DFT results

1. RuCu₂O₅ (I4mm, tetragonal), biaxially strained by -2.4% in the (001) plane, cell otherwise fixed: rev-vdW-DF2 calculated band-gap energy 0.00 eV
2. Ti₄NiRh (P4/mmm, tetragonal), -1% biaxial strain parallel to (001): r2SCAN strain component in the direction normal to (001) 1.178 %
3. K2HgSiTe4 (P4/nbm), P-42m order with 100% unlike pairs: PBEsol V/N 32.1 A^3/atom
4. Ta₂Si₆C₇Ge (R3m, rhombohedral): PET-OMAD-S (machine-learned potential) elastic stiffness c44 56.65 GPa, Poisson's ratio (Voigt–Reuss–Hill average) 0.303, polycrystalline longitudinal elastic wave velocity v_l 7.026 km/s, S-wave velocity of the polycrystalline material 3.734 km/s, θ_D from elastic constants 538.9 K
5. CoSn₄ (P4/nbm, tetragonal), +1% biaxial strain parallel to (001): HISS calculated band-gap energy 0.00 eV
6. LuNi₄Ga₂Al (R3̄m, rhombohedral), +0.5% biaxial strain parallel to (101̄0): PBEsol+DMFT highest long-lived on-site d-electron moment in the paramagnetic (PM) phase 0.054 μ_B, largest unscreened (instantaneous) d-shell local moment 0.970 μ_B, effective mass enhancement 1.184
7. BeGa₂SiN₄ (I4̄2m, tetragonal): mBJ orientationally averaged effective hole mass (harmonic average) 0.649 mₑ
8. NbPt₃S₈ (P3̄m1, trigonal), +3.6% biaxial strain parallel to (0001): rev-vdW-DF2 V/N 19.1 A^3/atom
9. BeNaAgSiSe₄ (I4̄, tetragonal), I4̄-type order, 33% pairs of dissimilar atoms: HSE06 ρ 4.310 g/cm3, ⟨d_NN⟩ 2.348 Å, a 6.303 Å, lattice parameter c 28.15 Å
10. Zr₄NiPd₃P₄ (Fmm2, orthorhombic): r²SCAN+rVV10 heat of formation -0.64 eV/atom
11. calcium dicarbide (P1̄, triclinic): MACE-MPA-0 (machine-learned potential) (remark: doubtful) V/N 16.4 A^3/atom [measured: volume 16.32 Å³/atom (diffraction)]
12. Pd₄Al₃Ga₃ (Pm, monoclinic), Pm-type order, 50% pairs of dissimilar atoms: r2SCAN heat of formation -0.68 eV/atom
13. La2SbSe (R-3m): r2SCAN V/N 31.8 A^3/atom
14. C₇H₁₀O₅ (P1, triclinic), at 1 gigapascals: HSE06+BSE binding energy E_b of the lowest-energy direct exciton 3.637 eV, photon energy of the first optically allowed exciton resonance 4.913 eV, refractive index at λ = 589 nm from the Bethe–Salpeter equation 1.689
15. Hf₃ZrSb₂As₂ (P3̄m1, trigonal), P3̄m1-type order, 20% pairs of dissimilar atoms: r2SCAN V/N 21.8 A^3/atom
16. ZnAl₄Sb₄S (R3m, rhombohedral): PBEsol V/N 27.3 A^3/atom
17. chromium tritelluride (P2₁/m, monoclinic): MS1 net magnetic moment μ 0.50 Bohr magnetons per atom
18. wurtzite-derived zinc silicon nitride: GLLB-SC orientationally averaged effective hole mass (harmonic average) 1.384 mₑ
19. bismuth orthoniobate (C2/c, monoclinic), +1.5% biaxial strain parallel to (010): PBEsol strain energy 4.910 meV per atom, average in-plane stress (σ_xx + σ_yy)/2 (tensile > 0) 4.118 GPa
20. Cd₈SeS₃Te₄ (Pm, monoclinic), at 2 gigapascals: HSE06 calculated band-gap energy 0.91 eV
21. WPd₂NiGe₂ (P4̄m2, tetragonal): LDA (remark: doubtful: it includes the strain energy of another functional's geometry) heat of formation -0.08 eV/atom
22. V3S5Se (P3m1): rev-vdW-DF2 density of states within about 0.2 eV of the Fermi energy 0.618 states/eV per atom, spin polarisation of the electronic states near the Fermi level -34.10 %, highest spin moment of any atom 0.690 μ_B
23. lutetium polonide (Fm3̄m, cubic): PBEsol density of states within about 0.2 eV of the Fermi energy 0.676 states/eV per atom, Fermi-surface average of v_F 6.878 10⁵ m/s
24. TiWMo₂Si₂Ge₆ (Imm2, orthorhombic): PBEsol density of states within about 0.4 eV of the Fermi energy 0.328 states/eV per atom